First-principles data

Crystal, Space group, System, Theory, Result, experiment
NbH, Cccm, -, DFT-r2SCAN, bulk modulus 189 GPa, -
HfFeCl6, "P-31c, #163", -, r2SCAN+rVV10, density ρ 3.81 g/cm^3; formation energy with respect to competing phases -16 meV per atom; cohesive energy Ec 4.24 eV atom⁻¹, -
ErPdPb, P-62m, -, DFT-PBE, formation energy -0.70 eV atom⁻¹, -
Ga4NiEu, "Cmcm, #63", -, DFT-r2SCAN, net spin moment 0.00 Bohr magnetons per atom, -
Fe2Rb3Cl8, "Amm2, #38", -, r2SCAN+U+rVV10, volume per atom 29.6 Å^3/atom, -
inverse spinel nickel ferrite, "Imma, #74", element: Fe, PBEsol+U+V (U and V by linear response), maximum local magnetic moment (PBEsol+U+V) 3.90 μ_B, -
Co2Ba3H12, "P-3m1, #164", -, DFT-PBE, density ρ 4.19 g/cm^3; formation energy with respect to competing phases -118 meV per atom; cohesive energy Ec 2.94 eV atom⁻¹, -
TiMgSeCl3, "P3m1, #156", "u: 7.0, double counting: following, kelvin: 600", PBEsol+DMFT at 600 K with U = 7 eV, magnetic-ion PDOS normalized to the total DOS at the poorer DMFT gap edge (0 when the gap is absent or determined by a wide band) 0.0 %, -
Ni3BiO6, "R3, #146", -, r2SCAN+U, density ρ 7.48 g/cm^3; formation energy with respect to competing phases 39 meV per atom; total DOS at the Fermi energy 0.20 per eV per atom, -
MnLi2O6H6, "P3, #143", -, "the learned potential PET-OMATPES, at its own relaxed structure and not DFT's", MLIP-relaxed volume 7.01 Å^3/atom; MLIP formation energy (MLIP-relaxed structures) -1.461 eV atom⁻¹; ΔE_MLIP vs. competing phases (all phases MLIP-relaxed) 68 meV per atom, -
MnAcO3, "Imma, #74", -, DFT-r2SCAN, maximum on-site magnetic moment 3.40 μ_B; magnetic polarization J 0.75 T; Fermi-level spin polarization magnitude 100 %; min(E_non-FM) − EFM 30.1 meV per magnetic atom, -
lepidocrocite (iron oxyhydroxide), "Cmcm, #63", -, r2SCAN+U, maximum on-site magnetic moment 3.95 μ_B; magnetic polarization J 0.00 T; min(E_non-FM) − EFM -106 meV per magnetic atom, "FeO2H (Pnma): ordered moment = 3.8 μB (powder, for Fe, quoted from Bocquet and Kennedy); FeO2H (goethite, Pnma): saturation magnetisation = 0.0025 T (weak parasitic ferromagnetism, approximate)"